DFT results

compound; space group; functional; result; lab value
KAsSe2; Cc, no. 9; B3LYP; "a-axis length 8.027 Å; lattice constant b 11.573 Å; c 13.051 Å; unit cell parameter beta 107.21 °"; -
rhombohedral FeBiO3; R3c, no. 161; r2SCAN0; "a-axis length 5.560 Å; c 13.881 Å"; a = 5.571, c = 13.858 Å (rhombohedrally distorted perovskite, single crystal, hexagonal setting, single-crystal diffraction)
NiHoSb; F-43m, no. 216; vdW-DF-cx; a-axis length 6.255 Å; a = 6.29 Å (diffraction)
Mn2Ti Laves phase; -; vdW-DF-cx; "a-axis length 4.677 Å; c 7.736 Å"; a = 4.81, c = 7.88 Å (MgZn2 type (C14))
Al20V2La; Fd-3m, no. 227; rev-vdW-DF2; a-axis length 14.568 Å; a = 14.622 Å (CeCr2Al20-type cubic, powder, 300 K, X-ray diffraction)
GdB6; Pm-3m, no. 221; vdW-DF3-opt2; a-axis length 4.098 Å; a = 4.108 Å (cubic, CsCl type)
Zr5Sn3; P63/mcm; r2SCAN+D3; "a-axis length 8.481 Å; c 5.760 Å"; a = 8.46, c = 5.78 Å (D8_8 type, single crystal, X-ray diffraction)
gamma'-MoBi2O6; -; r2SCAN+rVV10; "a-axis length 17.162 Å; lattice constant b 22.404 Å; c 5.554 Å; unit cell parameter beta 90.45 °"; -
cubic TiC; -; revPBE+D3; a-axis length 4.270 Å; a = 4.32 Å
InSmBa2Te5; Cmc21, no. 36; optB88-vdW; "a-axis length 4.591 Å; lattice constant b 20.391 Å; c 14.220 Å"; a = 4.535, b = 20.151, c = 14.086 Å (153 K, diffraction, on the paper's own axes)
Sn3Ce; Pm-3m, no. 221; r2SCAN+rVV10; a-axis length 4.694 Å; a = 4.721 Å (powder, graphical extrapolation to 293 K, X-ray diffraction)
AlTa4C3 MAX phase; -; r2SCAN+D4; "a-axis length 3.084 Å; c 24.576 Å"; a = 3.11, c = 24.12 Å (α (413 MAX phase))
cubic MnKCs2F6; -; optB88-vdW; a-axis length 9.037 Å; a = 9.067 Å (single crystal, single-crystal X-ray diffraction)
Tl2BiP2S7; C2/c; rev-vdW-DF2; "a-axis length 23.133 Å; lattice constant b 6.705 Å; c 18.491 Å; unit cell parameter beta 120.97 °"; -
celestite (SrSO4); -; LAK; "a-axis length 8.386 Å; lattice constant b 5.354 Å; c 6.890 Å"; a = 8.354, b = 5.346, c = 6.867 Å (diffraction, on the paper's own axes)
AlNiY; P-62m, no. 189; r2SCAN; "a-axis length 6.931 Å; c 3.906 Å"; a = 7.039 Å (single crystal, single-crystal X-ray diffraction)
monoclinic KClO3; -; PBE; "a-axis length 4.745 Å; lattice constant b 5.739 Å; c 7.416 Å; unit cell parameter beta 110.41 °"; a = 4.657, b = 5.591, c = 7.099 Å (single crystal, single-crystal X-ray diffraction, on the paper's own axes)
vulcanite CuTe; Pmmn; OFR2; "a-axis length 3.304 Å; lattice constant b 3.925 Å; c 7.093 Å"; a = 3.149, b = 4.086, c = 6.946 Å (on the paper's own axes)
chalcopyrite MnGeP2; -; PBE; "a-axis length 5.547 Å; c 10.581 Å"; -
NaLiHSiB3O8; P21/c; vdW-DF2; "a-axis length 6.841 Å; lattice constant b 13.964 Å; c 7.783 Å; unit cell parameter beta 124.16 °"; -
Ir2S3; Pbcn, no. 60; PBEsol; "a-axis length 8.427 Å; c 6.119 Å"; -
Lu5Si3; P63/mcm, no. 193; vdW-DF3-opt2; "a-axis length 8.163 Å; c 6.086 Å"; a = 8.21, c = 6.14 Å (Mn5Si3 type)
defect chalcopyrite Ga2ZnS4; -; PBE; "a-axis length 5.369 Å; c 10.511 Å"; a = 5.274, c = 10.44 Å (defect chalcopyrite, 298 K, structure uncertain)
FeLa4Sb2S10; Pbcm, no. 57; PBE+U; "a-axis length 15.114 Å; lattice constant b 7.692 Å; c 13.408 Å"; a = 15.066, b = 7.59, c = 13.341 Å (293 K, diffraction, on the paper's own axes)
Ag2Sc; I4/mmm, no. 139; HSE06+D3; "a-axis length 3.466 Å; c 8.811 Å"; a = 3.519, c = 8.992 Å (MoSi2 type)
C1b SnPtMn; -; PBEsol; a-axis length 6.119 Å; a = 6.264 Å (diffraction)
Cr5Ge3; I4/mcm, no. 140; PBEsol; "a-axis length 9.203 Å; c 4.646 Å"; a = 9.41, c = 4.78 Å (tetragonal)
IrHo; Pm-3m, no. 221; OFR2; a-axis length 3.368 Å; a = 3.383 Å (CsCl type)
rock-salt HfN; Fm-3m; r2SCAN; a-axis length 4.519 Å; a = 4.5 Å (NaCl type)
RhAs3; Im-3, no. 204; r2SCAN+D3; a-axis length 8.458 Å; a = 8.443 Å (skutterudite, 298 K)
cubic Laves phase Al2La; -; r2SCAN0; a-axis length 8.128 Å; a = 8.13 Å (MgCu2 type)
CsCu2I3; Cmcm; SCAN; "a-axis length 10.097 Å; lattice constant b 13.329 Å; c 6.251 Å"; a = 10.548, b = 13.172, c = 6.097 Å (diffraction, on the paper's own axes)